Within HSE06 hybrid DFT, Ag$_2$In$_2$SeS$_3$ in Pm (remark: doubtful) is found to have a computed band gap of 0.3 eV.
Within HSE06 hybrid DFT, RbBaSrO$_6$Cl in R3m is found to have a computed band gap of 2.8 eV.
Within HISS, montroydite (HgO) is found to have a computed band gap of 3.2 eV. As measured, it has a band gap of 2.2 eV.
Within HSE06 hybrid DFT, RuB in P-6m2 (+3.6% biaxial strain in the (11-20) plane, other dimensions held) is found to have a computed band gap of 0.0 eV.
NSe$_2$O in P$\bar{1}$ was studied in M08-SO, where its computed band gap equals 4.0 eV.
Ti$_2$Pt$_2$Cu$_2$InAl in P$\bar{4}$m2 was studied in r2SCAN meta-GGA, where its computed band gap equals 0.0 eV.
bismuthinite (Bi$_2$S$_3$) (under biaxial strain of +1.5% in the (100) plane) was studied in PBEsol+D3, where its computed band gap equals 1.3 eV. In the lab, unstrained Bi2S3 (Pnma) shows a band gap of 1.3 eV (direct).
Within HSE06 hybrid DFT, KRbMg$_2$Ag$_2$Te$_4$ in C222 is found to have a computed band gap of 2.2 eV.
Ti$_4$GaGeN$_2$ in P$\bar{6}$m2 was studied in HSE06 hybrid DFT, where its computed band gap equals 0.0 eV.
NbCoSi in P$\bar{6}$2m was studied in HSE06 hybrid DFT, where its computed band gap equals 0.0 eV.
Mn$_3$ZnO$_4$ in P$\bar{4}$3m was studied in r2SCAN meta-GGA (remark: not the ground state), where its computed band gap equals 0.0 eV.
ZnSeSC$_2$O$_6$F$_6$ in R3 was studied in r2SCAN0, where its computed band gap equals 7.2 eV.
Within SCAN+rVV10, In3P2As in P-4m2 is found to have a computed band gap of 0.6 eV.
CaRuO3 in Cmcm was studied in HSE06 hybrid DFT (remark: doubtful: a missing or small moment may come from starting with too little spin, or none), where its computed band gap equals 0.0 eV. Experiment gives CaRuO3 (Pnma) a band gap of 0 eV (a metal, no gap).
GeB$_2$ZrS$_3$O$_3$ in P1 was studied in PBE0-1/3, where its computed band gap equals 4.4 eV.
LiLaS$_2$ in P$\bar{3}$m1 was studied in TASK, where its computed band gap equals 3.4 eV.
YNi$_2$In$_4$ in I4/mmm was studied in HSE06 hybrid DFT, where its computed band gap equals 0.0 eV.
CdHg2TeSSe in P21 was studied in r2SCAN meta-GGA, where its computed band gap equals 0.1 eV.
Within DFT-LDA, ZrNi$_2$Cu$_3$ in Cmmm is found to have a computed band gap of 0.0 eV.
ordered Sn$_{0.125}$Si$_{0.875}$ in R3 was studied in DFT-LDA, where its computed band gap equals 0.0 eV.
Within evGW@r2SCAN, tetragonal scheelite BiVO$_4$ (under biaxial strain of +1% in the (001) plane) is found to have a computed band gap of 4.1 eV.
Ga2Al3N5 in I4/mmm (at 8 GPa) was studied in WC, where its computed band gap equals 2.2 eV. In the lab, Ga2Al3N5 (alloy, P63mc) shows a band gap of 5.0 eV (film, 10 K, band-edge photoluminescence peak).
RhAuCuZn in Pmmm was studied in HSE06 hybrid DFT, where its computed band gap equals 0.0 eV.
Ga$_2$Al$_2$AsP$_2$Sb in Cmm2 was studied in HSE06 hybrid DFT, where its computed band gap equals 1.2 eV.
Within HSEsol, ordered Si$_{0.5}$Sn$_{0.125}$Ge$_{0.375}$ in P1 is found to have a computed band gap of 0.9 eV.
Within HSE06 hybrid DFT, KMgZnBO3Cl2 in R3 is found to have a computed band gap of 6.0 eV.
Within HSE06 hybrid DFT, Sc$_3$WO in Pm$\bar{3}$m is found to have a computed band gap of 0.0 eV.
Ga$_3$AlP$_2$Sb$_2$ in R3m (same cell size and shape as Ga$_3$AlP$_2$As$_2$) was studied in HSE06 hybrid DFT (remark: doubtful), where its computed band gap equals 0.4 eV.
Within HISS, CaAg$_2$ in Imma (under biaxial strain of +3% in the (010) plane) is found to have a computed band gap of 0.0 eV.
SrCO$_3$ in R3m (-1.5% axial strain in the [0001] direction) was studied in PBE0-1/3, where its computed band gap equals 7.9 eV.
ordered Mg$_{0.5}$Zn$_{0.5}$Se in P$\bar{4}$m2 (at 6 GPa) was studied in LAK, where its computed band gap equals 3.2 eV.
Within rev-vdW-DF2, ZnCuAl in Ama2 (same cell size and shape as AuCuAl) is found to have a computed band gap of 0.0 eV.